Lu2YAlO6 (R-3)
functional: DFT (LDA)
volume: 11.9 Å3/atom

SrCu4In (F-43m)
functional: DFT-PBEsol
volume: 16.1 Å3/atom

BaB2PbO6 (R-3), +3% biaxial strain in the (10-10) plane
functional: DFT-r2SCAN
volume: 14.2 Å3/atom

LaRu2BGe2 (P4/mmm)
functional: DFT-r2SCAN
volume: 16.4 Å3/atom

SnB2TiSe6 (R-3)
functional: HISS
volume: 23.2 Å3/atom

CaCd2ZnTe4 (R3m)
functional: DFT-r2SCAN
volume: 35.5 Å3/atom

Au2HPS4 (P1)
functional: PET-OMat-S+D3(BJ) (machine-learned potential)
volume: 20.0 Å3/atom

V4Co4SiGe3 (P-43m), pressure: 4 GPa
functional: DFT-PBEsol
volume: 13.1 Å3/atom

Mg2LaNbO6 (I4/m)
functional: DFT-PBEsol
volume: 13.7 Å3/atom

Cu2GeS3 (P31m)
functional: PET-MAD-S 1.6 (machine-learned potential)
volume: 18.5 Å3/atom

NbW3CN3 (P3m1)
functional: DFT-PBEsol
volume: 10.3 Å3/atom

Li3POSe3 (Cm)
functional: DFT (LDA)
volume: 18.3 Å3/atom

Ag3Cu (P63/mmc)
functional: r2SCAN+rVV10
volume: 15.7 Å3/atom

AgHg2InSe4 (I-42m)
functional: rev-vdW-DF2
volume: 29.7 Å3/atom

TiNiGe (Pnma), +1.5% biaxial strain in the (001) plane
functional: HISS
volume: 13.7 Å3/atom

BaMn2SbAs (I4mm)
functional: DFT-HSE06
remark: not the ground state; doubtful: it relaxed to a cell whose proportions differ from the given one's by over 8%
volume: 27.3 Å3/atom

La4LuSc3O12 (P-1)
functional: DFT-r2SCAN
volume: 13.7 Å3/atom

B1 InP, uniaxial strain ∥ [111]: -0.75%
functional: revTPSS
volume: 20.5 Å3/atom
measured: unstrained InP (F-43m): volume 25.03 Å³/atom (diffraction)

MgZnTe2 (R3m), biaxial ε_∥ = +0.75%, (0001) plane
functional: DFT-PBEsol
volume: 30.8 Å3/atom

ZrV5W2 (I4/mmm)
functional: PET-MAD-S 1.6 (machine-learned potential)
volume: 15.1 Å3/atom

Mn2Ge (P63/mmc), -1% biaxial strain in the (0001) plane
functional: r2SCAN+rVV10
volume: 13.3 Å3/atom

ScIn2N3 (P-3m1), -0.5% biaxial strain in the (0001) plane
functional: SOGGA
volume: 11.9 Å3/atom

Mg3ZnO4 (C2/m), biaxial ε_∥ = -1.5%, (100) plane
functional: DFT-PBEsol
volume: 9.2 Å3/atom

GaAl5N5As (R3)
functional: DFT-PBEsol
volume: 12.2 Å3/atom

Cd3ZnS2Te2 (P3m1), pressure: 3 GPa
functional: Stillinger-Weber (force field)
volume: 26.4 Å3/atom

MgRhCuGa (Pmmm)
functional: MACE-MPA-0 (machine-learned potential)
volume: 14.3 Å3/atom

Pt2Ni2CuRu3 (Fmmm), biaxial ε_∥ = +1%, (001) plane
functional: DFT-PBEsol
volume: 13.0 Å3/atom

Ir (I4/mmm)
functional: vdW-DF3-opt1
volume: 14.7 Å3/atom
measured: Ir (Fm-3m): volume 14.15 Å³/atom (diffraction)

CaAu2InS4 (I-42m)
functional: DFT-PBEsol
volume: 21.1 Å3/atom

ScCo3B2 (P6/mmm), uniaxial strain ∥ [11-20]: +2%
functional: DFT-r2SCAN
volume: 10.1 Å3/atom
measured: unstrained ScCo3B2 (P6/mmm): volume 10.23 Å³/atom (diffraction)

KAuO2 (Cmcm), biaxial ε_∥ = +1.5%, (001) plane
functional: optPBE-vdW
volume: 20.0 Å3/atom
measured: unstrained KAuO2 (Pmmm): volume 15.75 Å³/atom (diffraction)

CuBiW2O8 (P1), biaxial ε_∥ = -0.5%, (001) plane
functional: DFT-r2SCAN
volume: 13.3 Å3/atom
measured: unstrained CuBiW2O8 (P1): volume 13.12 Å³/atom (diffraction)